First-principles data

At the vdW-DF2 level, iron diboride (FeB2) (P6/mmm) (remark: doubtful: it relaxed to a cell whose proportions differ from the given one's by over 8%) shows a volume of 7.7 Å³/atom. In the lab, it shows a volume of 8.12 Å³/atom (diffraction).

At the DFT-PBEsol level, Co2NiSn (P4/mmm) (on the lattice of Co2NiGa) shows a lowest optical phonon at the zone centre (negative if imaginary) of 168.3 cm⁻¹.

According to GW (G0W0 from PBEsol), SrAu2O2 (I41/amd) has a calculated band gap of 2.09 eV.

At the SCAN level, Lu3O4At (P4/mmm) shows a calculated band gap of 1.68 eV.

At the DFT-PBEsol level, PbGeAs2 (I-42d) shows a volume of 25.3 Å³/atom.

According to mBEEF, SnPt2SSe5 (P3m1) has a density of states within about 0.2 eV of the Fermi level of 0.115 states/eV per atom.

According to HSEsol, LiZrPdAl (F-43m) has a calculated band gap of 1.09 eV.

At the DFT-PBEsol level, PbHgSe2 (P3m1) shows a volume of 29.1 Å³/atom.